First-principles data

Crystal, Space group, Method, Remark, Result, observed
hexagonal lithium beryllium arsenide (LiBeAs), P63mc, EV93, -, ε_∞ (isotropic average) 10.80; mean long-wavelength refractive index 3.286, -
cubic Na6TeSeH2, Fm-3m, PBEsol, -, ε_∞ (isotropic average) 4.568; mean long-wavelength refractive index 2.137; n_e − n_o 0.000, -
Cd2SeS, P-4m2, PBEsol, doubtful, ε_∞ (isotropic average) 7.816; mean long-wavelength refractive index 2.796, "Cd2SeS (alloy, P63mc): refractive index = 2.35 (film, transmission)"
AlNbO4, C2/c, HLE16, -, ε_∞ (isotropic average) 5.536; mean long-wavelength refractive index 2.353, -
Pd2GeO6, C2/m, HLE16, -, ε_∞ (isotropic average) 7.372; mean long-wavelength refractive index 2.715, -
monoclinic magnesium aluminum gallium oxide (Mg2Al3GaO8), Cm, PBEsol, -, ε_∞ (isotropic average) 3.343; mean long-wavelength refractive index 1.828, -
cubic rubidium hexabromostannate, -, PBEsol, doubtful, ε_∞ (isotropic average) 3.646; mean long-wavelength refractive index 1.909, -
Al2GaB3N6, P31m, PBEsol, -, ε_∞ (isotropic average) 5.117; mean long-wavelength refractive index 2.262; n_e − n_o 0.030, -
tetragonal gallium tantalate (GaTaO4), I41md, HLE16, -, ε_∞ (isotropic average) 4.763; mean long-wavelength refractive index 2.183; n_e − n_o 0.043, -
Cs2InBr4Cl, I4mm, PBEsol, -, ε_∞ (isotropic average) 3.004; mean long-wavelength refractive index 1.733, -
monoclinic scandium gallium aluminum nitride (Sc3GaAl2N6), Cm, PBEsol, -, ε_∞ (isotropic average) 6.292; mean long-wavelength refractive index 2.508, -
monoclinic Li2MgSiSTe3, Cm, PBEsol, -, ε_∞ (isotropic average) 6.242; mean long-wavelength refractive index 2.498, -
monoclinic PbCa3Ge2O8, C2, r2SCAN, -, ε_∞ (isotropic average) 3.620; mean long-wavelength refractive index 1.903, -
Sn2GeSiO8, P2/m, PBEsol, -, ε_∞ (isotropic average) 4.398; mean long-wavelength refractive index 2.097, -
rhombohedral magnesium aluminate (MgAl2O4), R3m, r2SCAN, -, ε_∞ (isotropic average) 2.951; mean long-wavelength refractive index 1.718; n_e − n_o -0.004, "MgAl2O4 (Fd-3m): electronic permittivity = 2.96 (square of refractive index); MgAl2O4 (spinel, Fd-3m): refractive index = 1.718 (at 589 nm)"
tetragonal Cu2BeSiTe4, I-42m, r²SCAN+D3(BJ)-ATM, doubtful, ε_∞ (isotropic average) 10.68; mean long-wavelength refractive index 3.268, -
monoclinic BiLuYSbO8, C2, PBEsol, doubtful, ε_∞ (isotropic average) 5.546; mean long-wavelength refractive index 2.355, -
rhombohedral CaSr2AsPO8, R3m, PBEsol, -, ε_∞ (isotropic average) 3.348; mean long-wavelength refractive index 1.830; n_e − n_o 0.016, -
tetragonal cadmium beryllium mercury telluride (CdBe2HgTe4), I-42m, PBEsol, doubtful, ε_∞ (isotropic average) 9.530; mean long-wavelength refractive index 3.087, -
orthorhombic Al5As3Sb2, Imm2, PBEsol, doubtful, ε_∞ (isotropic average) 10.84; mean long-wavelength refractive index 3.293, -
triclinic NbS2F2, P-1, SG4, -, ε_∞ (isotropic average) 4.504; mean long-wavelength refractive index 2.122, -
BeAg2GeS4, I-4, PBEsol, -, ε_∞ (isotropic average) 7.847; mean long-wavelength refractive index 2.801, -
orthorhombic GaAlZn4Ag2O8, Amm2, AK13, -, ε_∞ (isotropic average) 3.834; mean long-wavelength refractive index 1.958, -
monoclinic Al2MgSeS3, Cm, PBEsol, -, ε_∞ (isotropic average) 4.956; mean long-wavelength refractive index 2.226, -